DFT results

compound & symmetry & theory & remark & mean atomic volume [Å^3/atom] & experimental value \\
\hline
IrNiMoHg & I4/mmm, tetragonal & HSE06 & - & 14.9 & - \\
ordered Mg$_{0.5}$Zn$_{1.5}$AgF$_5$ & Cm, monoclinic & LDA & - & 12.2 & - \\
TiCaSeO$_6$ & P312, trigonal & MACE-MPA-0 (machine-learned potential) & - & 12.5 & - \\
SnZnO$_3$ & Pnma, orthorhombic & PBEsol & - & 11.1 & - \\
Sn$_3$Au$_3$In & R$\bar{3}$, rhombohedral & PBEsol & - & 24.3 & - \\
ZnTeO$_3$ & Pnma, orthorhombic & r²SCAN+rVV10 & - & 12.0 & ZnTeO3 (Pbca): volume 14.46 Å³/atom (diffraction) \\
AuRb$_3$K$_2$O$_2$Te & Pmm2, orthorhombic & r2SCAN & - & 32.3 & - \\
K$_2$TeBr$_4$I$_2$ & C2/m, monoclinic & r2SCAN & - & 38.0 & - \\
Si4CGe3 & P-4m2 & PET-MAD-S 1.6 (machine-learned potential) & - & 18.1 & - \\
ordered Ag$_2$Te$_{0.5}$SeS$_{1.5}$ & C2/m, monoclinic & PBEsol & - & 19.4 & - \\
Cu$_3$PtY$_2$La$_2$ & Pmm2, orthorhombic & PBEsol & - & 22.6 & - \\
CeSeF & P4/nmm, tetragonal & PBEsol & - & 18.9 & - \\
ZnPt$_5$ & P4/mmm, tetragonal & r²SCAN+SOC & - & 14.9 & - \\
RhAuGeSe$_4$ & Imma, orthorhombic & PBEsol & - & 21.4 & - \\
HfSc2Ru2Ga & I4/mmm & PBEsol & - & 16.8 & - \\
ordered Cd$_{0.25}$Hg$_{0.5}$Zn$_{0.25}$S & P3m1, trigonal & HSE06 & - & 24.3 & - \\
AuInTe4 & P-1 & r2SCAN & - & 30.2 & - \\
monoclinic GeO$_2$ & - & PBEsol & - & 9.3 & GeO2 (P42/mnm): volume 9.20 Å³/atom (diffraction) \\
In$_2$Pt$_2$Sr & P2$_1$/m, monoclinic & r2SCAN & - & 23.4 & - \\
Zn$_3$Cu$_2$AuHf$_3$ & P$\bar{6}$2m, hexagonal & PBEsol & - & 16.1 & - \\
Zn$_2$AgZr & Cmcm, orthorhombic & PBEsol & - & 16.6 & - \\
AlMgSrSi$_3$ & P3m1, trigonal & r2SCAN & - & 20.1 & - \\
tetragonal perovskite SnSrO$_3$ & - & optB88-vdW & - & 13.9 & SnSrO3 (Pnma): volume 13.13 Å³/atom (diffraction) \\
Si3C & Cmcm & PBEsol & - & 14.7 & - \\
ordered Cd$_{0.25}$Hg$_{0.25}$Zn$_{0.5}$Te & Pm, monoclinic & PBEsol & - & 31.1 & - \\
Ni$_2$Co$_3$RuTa$_2$ & Cmmm, orthorhombic & SevenNet-l3i5 (machine-learned potential) & - & 12.7 & - \\
Au$_3$AgTa$_6$ & Amm2, orthorhombic & PBEsol & doubtful: it relaxed to a cell whose proportions differ from the given one's by over 8% & 17.2 & - \\
Mo$_6$BaKTe$_6$ & P$\bar{6}$, hexagonal & optB88-vdW & - & 27.0 & - \\
zircon-type VTmO$_4$ & - & MACE-MPA-0 (machine-learned potential) & - & 13.4 & volume 12.66 Å³/atom (diffraction) \\
ReAgKBr$_6$ & P312, trigonal & MACE-MPA-0 (machine-learned potential) & - & 35.6 & - \\
orthorhombic antiperovskite Ba$_3$SiO & - & PBEsol & - & 29.6 & - \\
ordered InAs$_{0.25}$P$_{0.125}$Sb$_{0.625}$ & Cm, monoclinic & r2SCAN & - & 32.3 & - \\